Formula, Space group, Case, Functional, Remark, Result, measured
N2 Ti3 Zn1, "P63/mmc, No. 194", -, r²SCAN+D3(BJ), -, mean atomic volume 11.7 Å^3/atom, -
Hf1 S4 Se6 Sn4, "P3m1, No. 156", on the lattice of Sn4GeS4Se6, GW (G0W0 from r²SCAN), -, theoretical band gap E_g 1.40 eV, -
Ge2 Si1 Ti3 W3, "P-62m, No. 189", -, MACE-MPA-0 (machine-learned potential), -, formation enthalpy -0.44 eV atom⁻¹, -
InAlP2, I-42d, -, GGA-PBEsol, without LO-TO splitting, highest optical phonon frequency at Γ 438 cm⁻¹, -
C4 V1 W3, "Cmm2, No. 35", -, GGA-PBEsol, without LO-TO splitting, highest optical phonon frequency at Γ 698 cm⁻¹, -
Cd3ZnSTe3, P3m1, -, PET-OMat-S+D3(BJ) (machine-learned potential), -, bulk modulus B_0 45 GPa, -
stannite CuZn2InS4, I-42m, +0.8% uniaxial strain along [110], r²SCANh, -, theoretical lowest direct bandgap 1.891 eV, -
Ru5 Si4 Ta1, "P4/mmm, No. 123", -, GGA-PBEsol, -, mean atomic volume 12.9 Å^3/atom, -
Al2 As1 Bi1 Te4, "P2/m, No. 10", -, r2SCAN meta-GGA, without LO-TO splitting, highest optical phonon frequency at Γ 263 cm⁻¹, -
Ga1 Ir1 V1, "P-62m, No. 189", -, MACE-MPA-0 (machine-learned potential), -, wavenumber of the lowest-lying optical phonon at the Brillouin zone centre (negative if imaginary) 41.54 cm⁻¹, -
P1 S1 Se2 Tl1, "Immm, No. 71", -, HSE06 hybrid DFT, -, formation enthalpy -0.30 eV atom⁻¹, -
wulfenite (PbMoO4), "I41/a, No. 88", at 3 GPa, r2SCAN meta-GGA, -, "wavenumber of the lowest-lying optical phonon at the Brillouin zone centre (negative if imaginary) 70.79 cm⁻¹; lattice thermal conductivity (κ_xx + κ_yy + κ_zz)/3 at 300 K 2.148 W m-1 K-1; phonon thermal conductivity κ_ph in the plane normal to c at 300 K 2.257 W m-1 K-1; c-axis component of the lattice thermal conductivity tensor at 300 K 1.929 W m-1 K-1; κ_l,avg (300 K, no isotope scattering) 2.154 W m-1 K-1", "PbMoO4 (I41/a) at ambient pressure: thermal conductivity = 1.5 W/(m K) (295 K, quoted from Pinnow et al.), thermal conductivity = 1.5 W/(m K) (same along a and c), thermal conductivity = 1.5 W/(m K) (along c)"
F6 Si1 Sr1, "Fm-3m, No. 225", -, GGA-PBEsol, -, mean atomic volume 17.2 Å^3/atom, -
L12 Pt3In, "Pm-3m, No. 221", -, MS-B86bl, -, mean atomic volume 15.9 Å^3/atom, volume = 15.86 Å³/atom (diffraction)
Cd3 Se2 Te1, "P3m1, No. 156", +3% biaxial strain in the (0001) plane, SevenNet-0 (machine-learned potential), without LO-TO splitting, highest optical phonon frequency at Γ 166 cm⁻¹, -
Hf2NbBi, P4/mmm, -, r2SCAN meta-GGA, -, formation enthalpy -0.16 eV atom⁻¹, -